Computed values

Q: What does vdW-DF2 give for InSbO4 (F-43m)?
A: The formation energy from the elements is -0.90 eV per atom.

Task: estimate the MACE-MPA-0 (machine-learned potential) result for hexagonal Al6Ga2Mn (P-62m, no. 189).
Answer: formation energy from the elements -0.09 eV per atom

Q: What does HSE06 give for orthorhombic GaIn4As4P (Imm2, no. 44)?
A: The formation energy from the elements is -0.36 eV per atom.

Q: What does BEEF-vdW give for orthorhombic Al2NiSc (Cmcm, no. 63)?
A: The formation energy from the elements is -0.65 eV per atom.

Q: What does HSE06 give for CaH2CdO2Cl2 (P3m1)?
A: The formation energy from the elements is -1.70 eV per atom.

Q: What does PBEsol give for tetragonal HfTiO4 (hafnium titanate) (I41/amd, no. 141)?
A: The formation energy from the elements is -3.31 eV per atom.
Experimentally, HfTiO4 (orthorhombic alpha-PbO2 type, disordered, Pbcn) has a formation enthalpy of -2034 kJ/mol, or -3.513 eV/atom (powder, 298 K, oxide-melt solution calorimetry with tabulated oxide enthalpies).

Task: estimate the HSE06 result for tetragonal CuLaP2 (I-4m2, no. 119) (remark: doubtful: it includes the strain energy of another functional's geometry).
Answer: formation energy from the elements -0.97 eV per atom

Q: What does SOGGA give for Au2CuZn (P4/mmm)?
A: The formation energy from the elements is -0.15 eV per atom.

Q: What does PBEsol give for tetragonal ZnCuCa4 (P4/mmm, no. 123)?
A: The formation energy from the elements is -0.08 eV per atom.

Q: What does HSE06 give for NbV4Ge (Cmmm)?
A: The formation energy from the elements is -0.22 eV per atom.

Q: What does SevenNet-0 (machine-learned potential) give for Ba2Rh2Ga (R-3m)?
A: The formation energy from the elements is -0.60 eV per atom.

Task: estimate the r2SCAN result for Pb4SnSe3Te2 (R3m).
Answer: formation energy from the elements -0.55 eV per atom